Simulation summary

Compound  Space group  Case  Theory  Result  experiment
Y4Cu3Ga intermetallic  R-3m  -  r²SCAN  per-atom electron population of the occupied Ga(4p) states 2.6; band center ε_4p − E_F of occupied Ga states -1.92 eV  -
CoPt6Zn intermetallic  P4/mmm  -  r²SCAN  Co 3d contribution to N(E_F) in states per eV per Co atom 0.47; Pt 5d contribution to N(E_F) in states per eV per Pt atom 0.80; Zn 3d contribution to N(E_F) in states per eV per Zn atom 0.008  -
Sc3ZrAu4 intermetallic  R-3m  -  r²SCAN  reflectance at a wavelength of 450 nm 29 %; reflectance at a wavelength of 550 nm 32 %; reflectance at a wavelength of 633 nm 50 %; reflectance at a wavelength of 650 nm 53 %  -
KCmS4  P4/nbm  -  r²SCAN  mean atomic volume 24.0 Å^3/atom  -
Sc4RhAu2Zn intermetallic  R-3m  -  r²SCAN  shear modulus G 38.1 GPa; tensile modulus 103 GPa; Poisson's coefficient ν 0.35; volumetric mass density 8.33 g/cm³; bulk modulus under hydrostatic loading 112 GPa; Ranganathan–Ostoja-Starzewski anisotropy index 0.65  -
potassium silver lanthanum bromide (KAgLa2Br8)  P2/m  -  r2SCAN+rVV10  conduction-band effective mass 20.00 m₀  -
SO2F2  P41212  -  HSE06  calculated bandgap 8.34 eV  -
Mg2Sn2Bi intermetallic  P21/m  -  r2SCAN+rVV10  reflectance at a wavelength of 450 nm 58 %; reflectance at a wavelength of 550 nm 81 %; reflectance at a wavelength of 633 nm 86 %; reflectance at a wavelength of 650 nm 87 %  -
Ag2KAsO4  I-42m  -  r²SCAN  effective hole mass parallel to the ab plane 0.98 m₀; hole effective mass along c 2.5 m₀  -
Ba2Rh2Sn intermetallic  C2/c  -  r²SCAN  per-atom electron population of the occupied Sn(5p) states 3.1; band center ε_5p − E_F of occupied Sn states -2.45 eV  -
C20H22Ag2F12O4S4  P-1  -  r2SCAN+rVV10  minimum hydrogen–carbon bond distance d_min 1.08 angstrom; minimum carbon–oxygen bond distance d_min 1.25 angstrom; minimum carbon–fluorine bond distance d_min 1.34 angstrom; minimum carbon–sulfur bond distance d_min 1.82 angstrom; minimum silver–oxygen bond distance d_min 2.35 angstrom  -
NaPb intermetallic  I41/acd  -  HSE06  calculated bandgap 0.27 eV  -
AuTaTe5  Cmcm  -  r2SCAN+rVV10  maximum ρλ over the transport axes 229 ×10⁻¹⁶ Ω m²  -
calcium neptunium oxide (CaNpO4)  C2/m  -  r²SCAN  b-axis hole effective mass 1.3 m₀; a-axis hole effective mass 3.4 m₀  -
Sc2AgIn intermetallic  Fm-3m  -  r²SCAN  per-atom electron population of the occupied In(5p) states 3.0; band center ε_5p − E_F of occupied In states -2.17 eV  -
Sr3Co2O5Cl2  Imm2  -  r2SCAN+U  mean atomic volume 15.3 Å^3/atom  Sr3Co2O5Cl2 (I4/mmm): volume = 15.33 Å³/atom (diffraction)
MnSnF6  Fm-3m  119Sn Mössbauer spectrum  r²SCAN  isomer shift (IS) at the Sn site relative to CaSnO3 or SnO2 -0.30 mm/s; quadrupole splitting ΔE_Q of Sn 0.00 mm/s; EFG tensor eigenvalue V_zz for Sn 0.027 ×10²¹ V/m²; Sn quadrupolar asymmetry parameter η_Q 0.00  -
Rb2HfO4H2  C2/m  -  r²SCAN  SOC-corrected cohesive energy 4.79 eV atom⁻¹  -
Ga2GeTe4  I-4  -  r2SCAN+rVV10  mean atomic volume 33.0 Å^3/atom  -
cesium lanthanum actinium oxide (Cs2LaAcO4)  P2/m  -  r2SCAN + spin-orbit coupling  spin-splitting energy ΔE (VB) 0.00 meV; α (VB spin splitting) 0.00 eV Å; SOC-induced conduction-band spin splitting 0.00 meV; spin-splitting coefficient α_CB 0.00 eV Å  -
strontium cobalt ruthenium oxide (SrCoRuO6)  P312  -  HSE06  calculated E_g (direct) 1.46 eV  -
CuTlSbSe3  P21/m  -  r2SCAN+rVV10  400–700 nm absorption cross section per volume of a sphere in water in the small-particle limit 8.2 μm²/μm³; 700–1350 nm absorption cross section per volume of a sphere in water in the small-particle limit 5.2 μm²/μm³  -
GaAgOS  P21/c  -  HSE06  calculated E_g (direct) 2.07 eV; calculated band gap with SOC 1.91 eV  -
cesium calcium thulium bromide (CsCaTmBr6)  P312  -  r2SCAN+rVV10  effective hole mass parallel to the ab plane 4.3 m₀; hole effective mass along c 12 m₀  -
NbRb3Te3Se  R3m  -  r2SCAN+rVV10 shifted to the HSE06 gap  zero-frequency electronic refractive index 2.34; electronic part of the relative permittivity (ε_el) 5.47; index of refraction at 589 nm 2.90; birefringence Δn at long wavelengths 0.107; birefringence at 589 nm 0.331; photon energy at which the direct absorption coefficient reaches 1 μm⁻¹ 1.87 eV  -
Y4Ir3Cu intermetallic  P4/mmm  -  r²SCAN  net spin magnetisation including spin-orbit coupling 0.55 μB per formula unit  -
ScNi3Zn9 intermetallic  C2/m  -  r²SCAN  optical dielectric constant (real part, 633 nm) -3.4; imaginary part of the dielectric constant at a wavelength of 633 nm 19  -
URb2Cl5F  Cm  -  r2SCAN+U  per-atom electron population of the occupied Rb(4p) states 6.0; mean energy of the filled rubidium 4p states measured from the valence band edge -10.24 eV; per-atom electron population of the occupied U(6d) states 1.6; mean energy of the filled uranium 6d states measured from the valence band edge -3.65 eV; per-atom electron population of the occupied U(5f) states 2.8; mean energy of the filled uranium 5f states measured from the valence band edge -0.88 eV  -
PrPt5 intermetallic  P6/mmm  -  r²SCAN  per-atom electron population of the occupied Pr(5d) states 2.0; band center ε_5d − E_F of occupied Pr states -3.32 eV; per-atom electron population of the occupied Pt(5d) states 8.9; band center ε_5d − E_F of occupied Pt states -3.38 eV  -
C24H32FeN8O4  P-1  -  r2SCAN+rVV10  conduction-band effective mass 4.30 m₀  -
CsCmNb2O7  Pmc21  -  r²SCAN  b-axis hole effective mass 3.3 m₀; hole effective mass along c 5.9 m₀  -
Cu6GeTaS8  P63mc  -  r²SCAN  average Bader charge of Cu 0.54 e; average Bader charge of Ge 1.32 e; average Bader charge of Ta 1.86 e; average Bader charge of S -0.80 e  -